DFT results

Compound; Symmetry; System; Functional; Remark; Atomic volume [Å³ per atom]; experimental value
rhombohedral Ga4Br7; R-3m, no. 166; (0001) biaxial strain, ε = +1.5%; DFT (PBEsol); -; 31.2; -
trigonal MgCdZn2O4; P3m1, no. 156; under 8 GPa pressure; DFT-LDA; -; 11.8; -
rhombohedral Ga2Al3PSb4; R3m, no. 160; (0001) biaxial strain, ε = +2%; r2SCAN meta-GGA; -; 28.2; -
orthorhombic WRuN2; Pmm2, no. 25; -; DFT-LDA; -; 10.2; -
rhombohedral Li2Sr6SbAsO12; R-3, no. 148; (11-20) biaxial strain, ε = +1.6%; PET-OMat-S (machine-learned potential); -; 14.3; -
Ti3Mo3Al2C4; P-3m1; at 4 GPa; DFT (PBEsol); -; 12.1; -
tausonite (SrTiO3); -; -; AM05; -; 11.9; volume = 11.91 Å³/atom (diffraction)
monoclinic AgInSn; Cm, no. 8; (010) biaxial strain, ε = +2%; PET-MAD-S 1.6 (machine-learned potential); doubtful; 23.1; -
TaNbCo6; P4/mmm; +2.4% uniaxial strain along [001]; DFT (PBE); -; 12.1; -
tetragonal Sr2TiPbO6; P4/mmm, no. 123; -; DFT-LDA; -; 13.0; -
rhombohedral K3Au3Sb2; R-3m, no. 166; uniaxial [0001] strain of +0.75%; DFT (PBE); -; 32.0; unstrained K3Au3Sb2 (R-3m): volume = 29.83 Å³/atom (diffraction)
trigonal In4Te2SeS; P3m1, no. 156; -; PET-OMat-S+D3(BJ) (machine-learned potential); -; 31.5; -